Calculated properties

r²SCAN+rVV10 run on Ge5SbTe7 (space group Cm) finished: ΔEf = -0.02 eV per atom
DFT-r2SCAN run on Al3SbBr6 (space group P21) finished: ΔEf = -1.02 eV per atom
r²SCAN+rVV10 run on Y2Ge2SCl (space group P4/nmm) finished: ΔEf = -1.60 eV per atom
r²SCAN+rVV10 run on magnesite (MgCO3) (space group R-3c) finished: ΔEf = -2.27 eV per atom [experiment: formation enthalpy = -1095.8 kJ/mol (magnesite, 298.15 K)]
DFT-r2SCAN run on CsSrMnCrN4 (space group P2_1/m) finished: ΔEf = -0.68 eV per atom
DFT-r2SCAN run on ZrNi5 intermetallic (space group P6_3mc) finished: ΔEf = -0.29 eV per atom [experiment: ZrNi5 (F-43m): formation enthalpy = -210 kJ/mol]
DFT-HSE06 run on LiMn11Ge11O33(CO3) (space group P1) finished: ΔEf = -1.81 eV per atom
DFT-r2SCAN run on Pd3TeO6 (space group Ia-3) finished: ΔEf = -0.55 eV per atom
DFT-r2SCAN run on sodium lithium oxide Na2Li8O5 (space group I4/mmm) finished: ΔEf = -1.85 eV per atom
DFT-PBEsol run on lanthanum ruthenium iridium silicide LaRuIrSi2 (space group I-4m2) finished: ΔEf = -1.01 eV per atom
r²SCAN+rVV10 run on cesium bismuth oxide Cs5BiO4 (space group C2/m) finished: ΔEf = -1.38 eV per atom
DFT-r2SCAN run on yttrium gallium nitride YGaN (space group P4/nmm) finished: ΔEf = -1.17 eV per atom